Ca3MgB8O16 in Pc was studied in G0W0@r2SCAN, where its theoretical smallest direct gap from G0W0 with spin-orbit coupling equals 9.09 eV and its theoretical G0W0+SOC direct–fundamental gap difference equals 0.15 eV.
TaNi2Nd3O9 in P21/c, monoclinic was studied in r2SCAN (remark: 4f moments left out), where its largest local moment equals 1.59 Bohr magnetons, its magnetization equals 0.00 T and its FM stabilisation energy against the most favourable competing order equals -94 meV per magnetic atom.
the Zn8Cu9Ca2(10-10) surface in R-3m, rhombohedral was studied in r2SCAN, where its work function Φ equals 3.94 eV.
Within PBEsol, Rb20Ge5O4 in I222, orthorhombic is found to have a formation enthalpy of -0.52 eV per atom.
NbRbO3 in Cm, monoclinic was studied in r2SCAN, where its average volume per atom equals 13.8 Å^3/atom. Experimentally, NbRbO3 (P-1) has a volume of 17.27 Å³/atom (diffraction).
Within r2SCAN, BaAu2SnTe4 in C2221 is found to have a formation enthalpy of -0.67 eV per atom.
Sc3ZnB5 in Cmcm was studied in PBEsol, where its magnetic moment equals 0.00 μB/atom.
TiPt5Mg3Sr3O18 in C2, monoclinic (temperature: 300) was studied in Boltzmann equation in r2SCAN, where its average lattice thermal conductivity at room temperature from the Boltzmann transport equation with r2SCAN equals 7.79 W/(m K), its lattice thermal conductivity along the least conductive direction at room temperature (r2SCAN) equals 2.80 W/(m K), its ratio of the largest to the smallest principal lattice thermal conductivity at room temperature calculated with r2SCAN equals 3.8 and its mean phonon Γ/ω (r2SCAN, 300 K) equals 1.3 %.
Li2HgSiO4 in I-42m was studied in r2SCAN, where its crystallographic density D_x equals 5.74 g/cm^3 and its cohesive energy equals 4.59 eV per atom.
Within r2SCAN, the Ba2Ge3O8(11-21) surface in P-3, trigonal is found to have an E_surf of 0.54 J m-2.
TaK5O4 in P4/nbm, tetragonal was studied in r2SCAN, for the best-conducting or the mean polarisation, where its lowest plasmon resonance energy (max-conductivity or avg. polarization) equals 1.93 eV.
Within r2SCAN+rVV10, Ag2Te3 in Fdd2, orthorhombic is found to have a magnetic moment of 0.00 μB/atom.
Ru3Ti3AsP2 in P3, trigonal was studied in anisotropic Eliashberg theory in PBEsol, where its T_c (aniso. Eliashberg) equals 16.6 K.
Ta5Ti3Ca6N14 in R-3m, rhombohedral was studied in r2SCAN, from the optical spectrum, where its intraband plasma frequency equals 4.45 eV.
Within phonons alone in r2SCAN, at 300 K, V2NH in P-3m1, trigonal is found to have an electron λ_mfp (300 K, r2SCAN) of 2.7 nm.
Within r2SCAN+rVV10, Sm2Hg2W3O12(SO4) in P1 is found to have a G-modulus of 26 GPa and an E of 69 GPa.
Within r2SCAN, the (210) surface of CdZnO2 in Pna21 is found to have an E_surf of 1.02 J m-2.
Within r2SCAN+rVV10, the BiInLaSb(311) surface in C2/m, monoclinic is found to have a work function Φ of 3.95 eV.
Within HSE06, Nb2Ti3Cu2O12 in P-1, triclinic is found to have a formation enthalpy of -2.57 eV per atom.
Ti2O3F2 in Immm, orthorhombic was studied in HSE06, where its theoretical E_g equals 3.85 eV.
Within r2SCAN, V3N in R-3c, rhombohedral is found to have a magnetic moment of 0.00 μB/atom.
Within r2SCAN, AgBaLiSiTe4 in I-4, tetragonal is found to have a magnetic moment of 0.00 μB/atom.
Tl2SiTe3 in P-1, triclinic (temperature: 600, bands: hse06, carriers: electrons, doping: 19) was studied in strained cells' levels (r2SCAN, without spin-orbit coupling), where its deformation potential constant E_1 for electrons equals 0.9 eV.
AlAsO4 in Cmcm was studied in Boltzmann equation in r2SCAN, where its coherence fraction κ_C/(κ_P + κ_C) at room temperature from r2SCAN BTE calculations equals 2.00 %, its κ_ph anisotropy ratio (max/min, 300 K, r2SCAN-BTE) equals 1.62, its lowest directional κ_L at room temperature (r2SCAN, phonon BTE) equals 13.56 W/(m K), its r2SCAN BTE mode-averaged phonon linewidth normalized by frequency at room temperature equals 1.20 %, its average lattice thermal conductivity at room temperature from the Boltzmann transport equation with r2SCAN equals 18.21 W/(m K) and its mean phonon thermal conductivity κ_ph at room temperature and 20 nm grain size calculated with the r2SCAN functional equals 7.1 W/(m K).